## H₆CdI₂C₂N₂O₂ (space group P1̄), substitutional P on the C site (PC), 1 in 4
HSE06+D3(BJ) results
theoretical maximum gap around the Fermi energy: 2.143 eV
theoretical energy of the lowest unoccupied state relative to the highest occupied state: 2.143 eV
total spin moment per cell: 1 μB
maximum local spin moment: 0.246 μB

## ilmenite-type magnesium metagermanate
OFR2 results
theoretical maximum gap around the Fermi energy: 4.048 eV
theoretical energy of the lowest unoccupied state relative to the highest occupied state: 4.048 eV
experiment: MgGeO3 (Pbca): optical gap = 5.68 eV (polycrystal, 295 K, diffuse reflectance)

## IrBiS (iridium bismuth sulfide) (space group Pca2₁)
v2-sregTM results
theoretical maximum gap around the Fermi energy: 0.726 eV
theoretical energy of the lowest unoccupied state relative to the highest occupied state: 0.726 eV

## K₂TeI₄ (space group I4/mmm)
HSE06 hybrid DFT results
theoretical maximum gap around the Fermi energy: 2.316 eV
theoretical energy of the lowest unoccupied state relative to the highest occupied state: 2.316 eV